Simulation summary

In the lab, BaSi (Cmcm) shows a volume of 30.97 Å³/atom (diffraction). According to DFT-PBE, BaSi (space group Cmcm) has a mean atomic volume of 31.7 Å³ per atom. Experiment gives AlSb (F-43m) a C44 of 40.76 GPa (zinc blende, 300 K), a Poisson's ratio of 0.26 (polycrystal, 298 K), a Knoop hardness of 400 kgf/mm², a longitudinal speed of sound of 4.85 km/s (298 K), a transverse speed of sound of 2.84 km/s and a Debye temperature of 292 K (referred to 0 K). At the DFT-PBEsol level, AlSb (space group F-43m) shows a single-crystal elastic constant C44 of 37.21 GPa, a ν (Hill average) of 0.270, a calculated Vickers hardness (empirical relation) of 4.404 GPa, an isotropic aggregate VP of 4.675 km s⁻¹, a speed of sound (shear waves, polycrystal) of 2.624 km s⁻¹ and a Debye temperature derived from elastic moduli of 282.5 K.